With PBE+U, we obtain for Fe$_3$Al$_2$VO$_8$ (space group C2/m, #12) a net magnetic moment of 0.21 μB per atom.
Calculations on FeCoPtNi (space group Pmmm, #47) (ε$_{biax}$ = -2% in the (001) plane) with GGA-PBE yield a net magnetic moment of 1.39 μB per atom. Measurements on unstrained Fe0.25Co0.25Ni0.25Pt0.25 (alloy, Fm-3m) find a saturation moment per atom of 1.456 μB (50 K, isothermal magnetization curve).
Calculations on Mn$_3$AlC (space group Pm$\bar{3}$m, #221) (at a pressure of 10 GPa) with GGA-PBE yield a net magnetic moment of 0.77 μB per atom. In the lab, Mn3AlC (Pm-3m) shows a net moment of 0.72 μB/atom (extrapolated to 0 K, from the saturation magnetisation, on an induction-melted alloy).
With rSCAN, we obtain for Fe4N (space group Pm-3m) a net magnetic moment of 2.16 μB per atom. In the lab, it shows a saturation moment per atom of 1.8 μB (γ', 0 K).
With GGA-PBE, we obtain for TaCrP$_2$ (space group P3m1, #156) a net magnetic moment of 0.35 μB per atom.
With GGA-PBEsol, we obtain for CrNbN$_2$ (space group P4/mmm, #123) (-0.8% uniaxial deformation along [001]) a net magnetic moment of 0.57 μB per atom.
Calculations on orthorhombic LiCuV₂O₄ (space group Imma) with r²SCAN yield a net magnetic moment of 0.09 μB per atom.
With LDA, we obtain for CoNiCu$_2$ (space group P3m1, #156) (ε$_{biax}$ = -3% in the (0001) plane) a net magnetic moment of 0.54 μB per atom.
Calculations on CrNbO$_4$ (space group I$\bar{4}$m2, #119) (ε$_{biax}$ = +0.5% in the (110) plane) with GGA-PBEsol yield a net magnetic moment of 0.49 μB per atom.
Calculations on MnCoNiF$_6$ (space group P4$_2$nm, #102) with r²SCAN yield a net magnetic moment of 0.00 μB per atom.
Calculations on NbMoO$_5$ (space group Amm2, #38) (at a pressure of 2 GPa) with GGA-PBE yield a net magnetic moment of 0.09 μB per atom.
Calculations on a free-standing 2D crystal of NdLaSe$_6$ with LDA yield a net magnetic moment of 0.39 μB per atom.
With LDA, we obtain for FeZnAsCl (space group Cm, #8) (ε$_{biax}$ = -1.2% in the (001) plane) a net magnetic moment of 0.00 μB per atom.
With LAK, we obtain for MnP-type FeAs a net magnetic moment of 0.00 μB per atom.
With GGA-PBEsol, we obtain for Fe$_2$CoNi (space group Cm, #8) (at a pressure of 2.5 GPa) a net magnetic moment of 1.84 μB per atom.
Calculations on Sc2V2GeSi (space group P4mm) with GGA-PBEsol yield a net magnetic moment of 0.13 μB per atom.